vdW-DF3-opt2 run on K₂YBiS₄ in #10 finished: volume = 26.1 Å³/atom
PBEsol run on iridium monosilicide (IrSi) in #14 finished: volume = 13.6 Å³/atom; vs experimental value: IrSi (Pnma): volume 13.99 Å³/atom (diffraction)
r2SCAN run on lacunar spinel Nb₄GaS₈, at a pressure of 8 GPa finished: volume = 18.0 Å³/atom; vs experimental value: Nb4GaS8 (F-43m) at ambient pressure: volume 19.15 Å³/atom (50 K, diffraction)
PBEsol run on SrPbMo2O8 in I-4 finished: volume = 14.6 Å³/atom
r2SCAN run on TaSiSe₂ in #194 finished: volume = 21.3 Å³/atom
MACE-MPA-0 (machine-learned potential) run on In₇NAs₃Sb₃ in #160 finished: volume = 30.3 Å³/atom
PBEsol run on SnGe₃O₈ in #12, +2% uniaxial strain parallel to [100] finished: volume = 10.2 Å³/atom
rev-vdW-DF2 run on HfTa₂Pt₂S₁₀ in #12 finished: volume = 19.9 Å³/atom
r2SCAN run on SiO2 in I41/amd finished: volume = 8.5 Å³/atom; vs experimental value: SiO2 (P3121): volume 12.58 Å³/atom (diffraction)
PBEsol run on W₂Ru₂Cu₃Ni in #69 finished: volume = 12.8 Å³/atom
rev-vdW-DF2 run on Al₂B₅N₄P₃ in #160 finished: volume = 9.8 Å³/atom
PET-OMat-S (machine-learned potential) run on Ga₃Al₅PAs₇ in #160, at a pressure of 3 GPa finished: volume = 22.3 Å³/atom
r2SCAN run on La₄AsSe₇ in #115 finished: volume = 25.8 Å³/atom
r2SCAN run on Ca₂Cd₃Cu₂ in #12, biaxially strained by -0.8% in the (001) plane finished: volume = 21.6 Å³/atom
MACE-MPA-0 (machine-learned potential) run on copper indium disulfide (CuInS₂) in #43, I4̄ ordered phase finished: volume = 21.9 Å³/atom; vs experimental value: CuInS2 (I-42d): volume 21.22 Å³/atom (diffraction)
PBEsol run on RbIn₂TiCl₆ in #146, biaxially strained by -1.5% in the (0001) plane finished: volume = 30.3 Å³/atom